First-principles data

LaZnSbO in P4/nmm | LDA | volume: 20.1 Å³/atom
Pt2TeSe3 in P2/m, -1% biaxial strain in the (001) plane | r2SCAN+D3(BJ) | longest distance from Pt to its first shell of neighbours: 2.645 Å | strain normal to the (001) plane: 2.629 %
ordered MoS<sub>1.5</sub>Se<sub>0.5</sub>, free-standing 2D crystal | PBE0@PBE (remark: doubtful) | electron affinity: 3.57 eV
K<sub>2</sub>TaSbO<sub>6</sub> in P4/mmm, uniaxially strained by +3% along [110], zero transverse strain | rSCAN (remark: doubtful) | hole mass (harmonic mean over directions): 1.243 m_e
InCuGa<sub>2</sub>O<sub>4</sub> in P-6m2 | LDA | lowest optical phonon at the zone centre (negative if imaginary): 51.23 cm⁻¹
InGaSe3, sheet, +2% uniaxial strain in its plane, at right angles to a shortest lattice vector | GGA-PBE | energy relative to the unstrained cell: 2.131 meV/atom | uniaxial stress, positive in tension: 1.291 N/m
LaLuAl2O6 in I-42m | GGA-PBEsol | lattice constant a: 5.243 Å | lattice constant c: 7.520 Å | density: 7.453 g/cm³ | mean distance to the nearest neighbour: 1.987 Å
FeNi in Pm-3m | AM05 | density of states within about 0.2 eV of the Fermi level: 1.668 states/eV per atom | mean Fermi velocity: 2.303 10⁵ m/s | spin polarisation near the Fermi level: -81.96 % | largest spin moment on one atom: 2.747 μB [expt.: FeNi (alloy, Fm-3m): ordered moment = 2.6 μB (for Fe, neutron diffuse scattering)]
TcO<sub>2</sub> in P2<sub>1</sub>/c | r²SCAN | density of states within about 0.4 eV of the Fermi level: 0.505 states/eV per atom
TiSiO4 in F-43m, on the lattice of HfSiO4 | GGA-PBEsol | calculated band gap: 3.50 eV
RuNiSi<sub>4</sub> in R-3m | GGA-PBEsol | density of states within about 0.2 eV of the Fermi level: 0.345 states/eV per atom
KPb<sub>2</sub>O<sub>6</sub>I in Fm-3m | MACE-MPA-0 (machine-learned potential) | volume: 16.0 Å³/atom
cubic GaN, under uniaxial strain of -1.5% in the [111] direction | GGA-PBE | lowest optical phonon at the zone centre (negative if imaginary): 516.8 cm⁻¹ | mean electronic relative permittivity: 6.087 [expt.: unstrained GaN (zincblende, F-43m): electronic permittivity = 5.3 (300 K)]
Pb2HfTiO6 in P4/mmm, at 4 GPa | GGA-PBEsol | volume: 12.7 Å³/atom
RuCo in P3m1, -1% isotropic strain within the (0001) plane | r²SCAN (remark: doubtful) | energy relative to the unstrained cell: 4.485 meV/atom | mean in-plane stress, positive in tension: -5.747 GPa
Fe<sub>3</sub>GaB in Pm-3m, spins antiparallel between neighbouring (111) planes | GGA-PBEsol | volume: 10.9 Å³/atom
CaAgGaSb<sub>2</sub> in P3m1 | SevenNet-0 (machine-learned potential) | elastic constant C44: 8.75 GPa
Li2LuBiS4 in C2/m | LAK | formation energy: -1.47 eV/atom
WAs<sub>2</sub> in I4/mmm | LDA | density of states within about 0.2 eV of the Fermi level: 0.639 states/eV per atom
BaCaYBiO6 in F-43m | MACE-MPA-0 (machine-learned potential) (remark: without LO-TO splitting) | highest zone-center phonon: 733 cm-1
MoSi2-type Au2Al in I4/mmm | AM05 | density of states within about 0.2 eV of the Fermi level: 0.238 states/eV per atom | mean Fermi velocity: 11.55 10⁵ m/s | Drude plasma energy (mean over directions): 7.440 eV | Drude plasma energy (in the basal plane): 7.915 eV | Drude plasma energy (along c): 6.383 eV | resistivity times mean free path, ρλ (mean over directions): 10.94 10⁻¹⁶ Ω m²
ordered Ge<sub>0.625</sub>Si<sub>0.375</sub> in P3m1 | PBE0 (remark: doubtful: the step to a band edge, which was taken from another method's bands, may not hold here) | calculated smallest direct gap: 1.580 eV
Mn<sub>2</sub>CuZn in P4/mmm | SevenNet-0 (machine-learned potential) | volume: 13.5 Å³/atom
SiO<sub>2</sub> in Fddd, uniaxially strained by +3.6% along [001], zero transverse strain | HSE06@PBE | calculated smallest direct gap: 7.273 eV [expt.: unstrained SiO2 (P42/mnm): optical gap = 8.75 eV (single crystal, 290 K, optical absorption threshold)]
TaBi<sub>2</sub>SbO<sub>10</sub> in P4mm | MACE-MPA-0 (machine-learned potential) (remark: doubtful: it relaxed to a cell whose proportions differ from the given one's by over 8%) | formation energy: -1.32 eV/atom
3R beta-CuCNS in R3m | PBEsol+U | hole mass (harmonic mean over directions): 0.606 m_e
VSeO<sub>4</sub> in P2<sub>1</sub>/c, magnetic ordering: ferromagnetic | AM05+U | largest spin moment on one atom: 1.054 μB
Hf<sub>3</sub>Ti<sub>3</sub>PtAl<sub>2</sub> in Amm2 | GGA-PBE | volume: 18.8 Å³/atom
Sr2TiCoO6 in P4/mmm | MACE-MPA-0 (machine-learned potential) | volume: 11.9 Å³/atom
InSe in Pnnm | HSE06+D3(BJ) | calculated band gap: 0.90 eV [expt.: InSe (layered bulk crystal, polytype not specified, R3m): band gap = 1.35 eV (optical transmission)]
KSrCO<sub>3</sub>F in P-6m2 | GW (G₀W₀@PBE) | calculated smallest direct gap: 6.688 eV [expt.: optical gap = 6.36 eV (single crystal, UV transmission cut-off wavelength)]
Nb<sub>2</sub>O<sub>5</sub> in Pmmn | LDA (remark: doubtful: it includes the strain energy of another functional's geometry) | formation energy: -3.04 eV/atom [expt.: Nb2O5 (monoclinic): formation enthalpy = -1897 kJ/mol (298 K)]